Computed values

trigonal MnZnSeTe (P3m1) / PET-OMat-S (machine-learned potential) (remark: not the ground state) / volume: 22.1 Å³/atom
LiAlH4 (P-43m), -0.75% biaxial strain in the (110) plane / MACE-MPA-0 (machine-learned potential) / volume: 11.4 Å³/atom [measured: unstrained LiAlH4 (P21/c): volume = 11.47 Å³/atom (diffraction)]
Mg4SnGeSi2N8 (P1) / revTPSS / theoretical smallest direct gap: 2.859 eV
Ga3Al3P5As (P3m1) / MACE-MPA-0 (machine-learned potential) / formation energy: -0.51 eV/atom
tetragonal In2PAs (P-4m2), (001) plane strained biaxially by +1.2% / PBEsol (remark: without LO-TO splitting) / highest zone-center phonon: 290 cm-1
orthorhombic In4Al2N3As3 (Pmm2), (001) plane strained biaxially by -3% / PBEsol / volume: 18.8 Å³/atom
NaCl-type LuN / PBE / volume: 13.4 Å³/atom [measured: volume = 13.53 Å³/atom (diffraction)]
rhombohedral AgAlSSe (R3m) / LDA / volume: 22.2 Å³/atom
tetragonal MgCuPBr (P4/mmm) / PET-OMat-S (machine-learned potential) (remark: doubtful: the cell is unstable against strain in DFT) / elastic constant C11: 63.16 GPa / elastic constant C12: 89.67 GPa / elastic constant C13: 42.33 GPa / elastic constant C33: 138.4 GPa / elastic constant C44: 30.00 GPa
monoclinic In3GaP2As2 (Cm), [010] axis strained uniaxially by +0.5% / PBEsol / energy relative to the unstrained cell: 0.160 meV/atom / uniaxial stress, positive in tension: 0.430 GPa
cubic Sn (Pm-3m), 0.5 GPa / WC / bulk modulus: 57 GPa [measured: Sn (I41/amd) at ambient pressure: bulk modulus = 58.2 GPa (cast)]
PdNiGeSi (Pmc21), +1.2% uniaxial strain along [100] / LDA / lattice constant a: 3.457 Å / lattice constant b: 5.874 Å / lattice constant c: 5.360 Å / density: 8.112 g/cm³ / mean distance to the nearest neighbour: 2.335 Å / shortest distance from Si to its first shell of neighbours: 2.320 Å